First-principles data

PBE+D2 predicts that zinc blende boron phosphide [No. 216] has an atomic volume of 12 Å³/atom. In the lab, BP (F-43m) shows a volume of 11.68 Å³/atom (diffraction).

HSE06@PBE predicts that Ga₂AlNP₂ [No. 44] has a computed energy band gap of 1.2 eV.

r2SCAN predicts that Ta₂VB₆ [No. 166] has a computed energy band gap of 0.0 eV.

optB88-vdW predicts that Y3LuPt4Sb4 [P-43m] (remark: doubtful: it includes the strain energy of another functional's geometry) has an E_form of -1.2 eV per atom.

PBEsol gives HfMoN [No. 156] a lowest zone-center optical phonon frequency (negative if imaginary) of 140.1 cm-1.

LDA gives Ta₂WRu [No. 123] (remark: doubtful) a ⟨v_F⟩ of 3.607 10⁵ m/s.

PBE0@PBE predicts that diamond cubic silicon [No. 227] has a computed energy band gap of 1.7 eV. In experiments on it, the band gap is 1.12 eV (diamond cubic, 300 K, absorptance spectroscopy with Tauc analysis).

PBEsol predicts that HfTaNb₂N₄ [No. 99] has a computed energy band gap of 0.0 eV.

PBE predicts that L12 scandium trialuminide (+0.8% biaxial strain parallel to (111)) has an atomic volume of 18 Å³/atom.

PBEsol gives cooperite (platinum(II) sulfide) a lattice constant a of 3.470 Å, a c-axis length of 6.066 Å, a crystallographic density D_x of 10.32 g/cm^3, a mean nearest-neighbour distance of 2.305 Å, a d_min(S–first shell) of 2.305 Å and a maximum distance from S to its first-shell neighbors of 2.305 Å. In the lab, it shows a = 3.47, c = 6.11 Å (cooperite, tetragonal) and a density of 10.04 g/cm³ (cooperite, tetragonal).

PBEsol predicts that beta-silicon carbide (+4.5% biaxial strain parallel to (110)) has a directional harmonic mean hole mass ⟨1/m_h*⟩⁻¹ of 0.493 m_0, a G_H of 168.8 GPa, a Young's modulus (Voigt–Reuss–Hill average) of 374.2 GPa, a ΔE vs. the undeformed cell of 67.15 meV/atom and an average of the two in-plane principal stresses (tension taken as positive) of 21.68 GPa. As measured, unstrained SiC (3C, F-43m) has a hole mass of 0.45 m_e. As measured, unstrained SiC (F-43m) has a Young's modulus of 450 GPa (polycrystal, CVD, average of commercial grades). As measured, unstrained SiC (zinc blende (3C, beta), F-43m) has a shear modulus of 192 GPa (quoted earlier experiment).

PET-OMAD-S (machine-learned potential) predicts that zinc-blende GaP [F-43m] has a G_H of 44.77 GPa, a Young's modulus (Voigt–Reuss–Hill average) of 112.8 GPa, an elastic modulus C11 of 118.6 GPa, an elastic modulus C12 of 58.18 GPa, an elastic modulus C44 of 58.27 GPa and a highest phonon frequency at q = 0 for the cell used in the calculation of 355.3 cm-1. In the lab, GaP (F-43m) shows a shear modulus of 58 GPa (zincblende, isotropic polycrystal average), a Young's modulus of 140 GPa, a C11 of 140.5 GPa (quoted from Yogurtcu et al. 1981), a C12 of 62.03 GPa (zinc blende, 300 K) and a C44 of 70.5 GPa (cubic, single crystal).